ordered In0.75Ga0.25Sb0.25As0.75 (R3m), under biaxial strain of +1% in the (0001) plane; DFT (LDA); E_strain 2.092 meV/atom; average of the two in-plane principal stresses (tension taken as positive) 1.182 GPa
ordered In0.5Ga0.5S0.5Se0.5, nanosheet; hybrid DFT (HSE06); computed band gap 2.21 eV
Si3C2Ge (Cm), +1.5% biaxial strain in the (001) plane; DFT (r2SCAN); volume per atom 13.5 Å³ per atom
Hf2TiSiO8 (I-4m2), +2.4% strain applied along the [110] axis; PET-OMat-S (machine-learned potential); E_strain 3.066 meV/atom; axial stress under uniaxial loading (tensile positive) 3.532 GPa
ordered Ga0.5Al0.5N (P3m1); revPBE; lowest zone-center optical phonon frequency (negative if imaginary) 179.4 cm^-1
TlGaPAs (I-4m2); r2SCANh; computed band gap 0.21 eV
Cd3SO6 (P2_1/m); mBJ (remark: doubtful); hole effective mass m_h* harmonically averaged over directions 1.058 m0
BaPO3 (P21/c), +1.5% uniaxial strain along [100]; DFT-PBEsol; lattice parameter a 6.272 Å; unit cell dimension b 6.762 Å; unit cell dimension c 9.985 Å; ρ 4.086 g/cc; ⟨d_NN⟩ 1.773 Å; minimum distance from Ba to its nearest neighbors 2.697 Å
sodium indium oxide NaInO2 (R-3m); MACE-MPA-0 (machine-learned potential) (remark: without LO-TO splitting); highest phonon wavenumber at q = 0 (without LO–TO splitting) 516 cm^-1
rhenium molybdenum selenide ReMoSe4, nanosheet; DFT (r2SCAN) (remark: doubtful: it includes the strain energy of another functional's geometry); ΔH_f -0.44 eV atom⁻¹
niobium chromium iron carbide Nb6Cr4Fe7C5 (C2/m); DFT-PBE; total magnetic moment per atom 0.14 μB per atom
Ba2BiTaO6 (Pmm2), +4.5% biaxial strain in the (001) plane, other dimensions held; HSE06@PBE; computed band gap 3.15 eV; vs experimental value: Ba2BiTaO6 (R-3): band gap 3.2 eV (film, 40 nm, optical absorption)
NiAuSn8 (C222); DFT (LDA); lattice parameter a 6.336 Å; unit cell dimension b 11.34 Å; unit cell dimension c 6.365 Å; ρ 8.753 g/cc; ⟨d_NN⟩ 2.687 Å; minimum distance from Ni to its nearest neighbors 2.668 Å
Hf2ZrBC2 (P3m1), +2% uniaxial strain along [0001], other dimensions held; PET-OMAD-S (machine-learned potential); E_strain 5.248 meV/atom; axial stress under uniaxial loading (tensile positive) 6.476 GPa
Al3As2Sb (I-4m2), -0.75% strain applied along the [001] axis; AM05; hole effective mass m_h* harmonically averaged over directions 0.209 m0; E_strain 0.286 meV/atom; axial stress under uniaxial loading (tensile positive) -0.468 GPa
AgInSn (Cm); RPBE (remark: doubtful); ⟨v_F⟩ 10.20 10⁵ m/s
Na2Mg2CS (P4mm); AM05; conduction-band effective mass 0.18 m0
ordered GaAs0.5Sb0.5 (P-4m2), using the In2AsSb cell parameters; DFT-PBE (remark: without LO-TO splitting); highest phonon wavenumber at q = 0 (without LO–TO splitting) 162 cm^-1
hafnium titanium sulfide Hf2TiS6 (C2/m), under biaxial strain of +1% in the (001) plane; r2SCAN+D3(BJ); maximum first-shell Hf–neighbour separation r_max 2.554 Å; strain perpendicular to the (001) plane -0.429 %
NaTl2FeF6 (Fm-3m); DFT (r2SCAN); largest atomic spin magnetic moment 4.280 μB
BaCo2As2 (I4/mmm), on the lattice of SrCo2As2; DFT-PBEsol; total magnetic moment per atom 0.20 μB per atom
GaBNP (P3m1), at a pressure of 1 GPa; rev-vdW-DF2; relative volume change -2.293 %
ZrTaGe2 (Pmmm); DFT-PBE (remark: without LO-TO splitting); highest phonon wavenumber at q = 0 (without LO–TO splitting) 282 cm^-1
PdNi (P-6m2), spins alternating (10-11) planes; DFT-PBE; volume per atom 13.4 Å³ per atom
AuGa intermetallic (Cmmm); DFT (LDA); DOS within ~0.2 eV of E_F 0.299 states/eV per atom
strontium chromium nitride Sr2CrN3 (P-1); MS2; conduction-band effective mass 1.15 m0
NaCl-type CdSe; DFT-PBEsol; volume per atom 22.4 Å³ per atom; vs experimental value: CdSe (P63mc): volume 28.05 Å³/atom (diffraction)
MnFe2CoNi8 intermetallic (Pmmm); DFT (LDA); ρ 9.350 g/cc; ⟨d_NN⟩ 2.425 Å; lattice parameter a 3.437 Å; unit cell dimension b 3.480 Å; unit cell dimension c 10.32 Å; mean bond length between the Co site and its 12 nearest neighbours 2.432 Å
indium gallium arsenide In5GaAs6 (Pm), +1.5% equibiaxial strain in (010), other strain components zero; DFT-PBE; E_strain 4.136 meV/atom; average of the two in-plane principal stresses (tension taken as positive) 1.724 GPa
HfSiO4 (I-4m2); mBJ (remark: doubtful); conduction-band effective mass 1.35 m0
lead hafnium ruthenium oxide Pb2HfRuO6 (P4/mmm); SevenNet-0 (machine-learned potential) (remark: without LO-TO splitting); highest phonon wavenumber at q = 0 (without LO–TO splitting) 640 cm^-1
In2CS (P3m1); hybrid DFT (HSE06); computed E_g^dir 0.473 eV